Simulation summary

* La2CuSb4 in P-4m2, (112) surface: r2SCAN+rVV10 vacuum work function 4.07 eV
* PbZrO3 in Amm2: DD-RSH-CAM with spin-orbit coupling calculated smallest vertical gap relative to the band gap Eg, both from DD-RSH-CAM 0.35 eV
* zinc-blende CdTe in F-43m: ensemble Monte Carlo (on r2SCAN's valleys corrected by HSE06) mean electron velocity over the first 50 nm of travel (E = 20 kV/cm) 1.48 10⁷ cm/s, electron vd (20 kV/cm) 1.138 10⁷ cm/s
* Dy3GaS6 in Cmc21: hybrid DFT (HSE06) (remark: 4f levels left out) calculated bandgap energy 3.03 eV; vs expt.: band gap = 2.8 eV (powder, optical absorption edge)
* Zr2Ni2In in P4/mbm: DFT (r2SCAN) √⟨v_F²⟩ 3.71 10⁵ m/s, unscreened plasma frequency along a 2.37 eV, ħω_p,b 2.37 eV, ωp,c 4.98 eV
* wurtzite MgSe in P63mc: r2SCAN+rVV10 magnetic moment 0.00 μB per atom
* pyrochlore samarium dititanate: DFT-PBEsol bulk modulus B 199 GPa; vs expt.: bulk modulus = 185.4 GPa (pyrochlore, single crystal, single-crystal high-pressure XRD)
* ordered Mg0.125Zn0.875O in P3m1, temperature: 300, mass of: Mg, mass: 40.1: Boltzmann equation in r2SCAN, with Mg's mass set to 40.1 Γ_4ph/Γ_total of heat-carrying phonons at 300 K (r2SCAN, BTE, mass of one element changed) 10.4 %, κ-weighted median phonon MFP at 300 K with mass substitution on one element (Boltzmann transport, r2SCAN meta-GGA) 152.3 nm, BTE-calculated LTC along the a axis at 300 K using r2SCAN with one element assigned a different mass 30.85 W/(m K), r2SCAN lattice thermal conductivity κ_lat in the b direction at 300 K from the Boltzmann transport equation with one element's mass altered 30.85 W/(m K), lattice thermal conductivity along the c axis at 300 K (BTE, r2SCAN, one element's mass modified) 37.23 W/(m K)
* Ga2MgTe2S2 in P-3m1: r2SCAN+rVV10 bulk modulus B 33 GPa
* ordered Mg0.5Hg0.5Se0.5S0.5 in P3m1, temperature: 300: hybrid DFT (HSE06) phonon thermal conductivity in the direction of highest conductivity at 300 K from HSE06 Boltzmann transport calculations 3.87 W/(m K), average isotopically pure lattice thermal conductivity at 300 K (BTE, HSE06) 3.34 W/(m K), HSE06-BTE ratio of four-phonon to total scattering for heat-conducting modes at T = 300 K 28.0 %, Λ50 at 300 K (phonon BTE, HSE06) 14.3 nm, κL along a at 300 K (HSE06, BTE) 3.87 W/(m K), lattice thermal conductivity along the b axis at 300 K from the Boltzmann transport equation with HSE06 3.87 W/(m K)
* praseodymium gallate (PrGaO3) in Pnma: G0W0@r2SCAN (remark: 4f levels left out) calculated Eg^dir (G0W0, no excitonic effects) 6.16 eV
* BaIn4Se7 in Pc: hybrid DFT (HSE06) calculated bandgap energy 2.12 eV
* ordered Mg0.25Hg0.75S in I-42m, temperature: 900, bands: hse06, carriers: holes, doping: 19: strained cells' levels (r2SCAN, without spin-orbit coupling) hole deformation potential Ξh 1.6 eV
* InZn in P63/mmc: DFT (r2SCAN) D_calc 7.10 g/cm^3, E_hull (compound itself excluded from the hull) 23 meV/atom, cohesive energy 1.92 eV atom⁻¹, D(EF) 0.30 per eV per atom
* GaMnCuS3 (106) in I-42d: DFT (r2SCAN) surface energy per unit area 0.64 J/m2
* Pd3K2Se4 in Fddd: perturbation theory (r2SCAN) high-frequency dielectric constant ε∞ used in the AMSET calculation 7.8
* SnTi2O6 in P-31m: Boltzmann equation in r2SCAN proportion of κL due to wave-like phonon tunnelling at 300 K (Boltzmann equation, r2SCAN) 7.66 %, max-to-min anisotropy ratio of the phonon thermal conductivity at 300 K from r²SCAN BTE calculations 1.04, smallest eigenvalue of the κL tensor at 300 K (r2SCAN-BTE) 7.93 W/(m K), mean relative phonon linewidth at 300 K (r2SCAN) 5.5 %, average κL at 300 K (BTE, r2SCAN) 8.17 W/(m K)
* Ruddlesden-Popper barium orthostannate in I4/mmm: r2SCANh calculated direct gap Eg^dir 4.72 eV, D_calc 6.65 g/cm^3, E_hull (compound itself excluded from the hull) -30 meV/atom; vs expt.: Ba2SnO4 (I4/mmm): density = 6.4 g/cm³ (nanostructure, experimental, nanocrystalline powder, hydrostatic in toluene)
* MnMgF5 in P-1: r2SCAN+U D_calc 3.33 g/cm^3, E_hull (compound itself excluded from the hull) 34 meV/atom
* TiNa2TeO6 in R3: hybrid DFT (HSE06) volume per atom 12.4 A^3/atom
* InBiO4 in P2/c, start: HSE06, carriers: electrons: G0W0@HSE06, with spin-orbit coupling where it matters, averaged at 300 K, over all directions average electron effective mass (G0W0) 0.17 m₀
* Ta2BaKO6 in P4/mmm: DFT (r2SCAN) modulus of rigidity (G) 118 GPa, E 295 GPa
* ordered Hg0.25Zn0.75Te in I-42m, pair: Hg Zn: a learned potential, in random cells that it relaxed and DFT didn't ordering energy from a machine-learning potential, with cells relaxed by the potential rather than by DFT 3 meV/atom
* anti-Ruddlesden-Popper Sr4Sb2O in I4/mmm: G0W0@r2SCAN onset of fast impact ionization (II) by conduction electrons in one-shot GW 5.32 eV, calculated Eg (G0W0, as used in the ionization rates) 2.05 eV, onset of fast hole impact ionization (II) in one-shot GW 8.0 eV, G0W0 quasiparticle lifetime of electrons 15 eV above the conduction band minimum 0.40 fs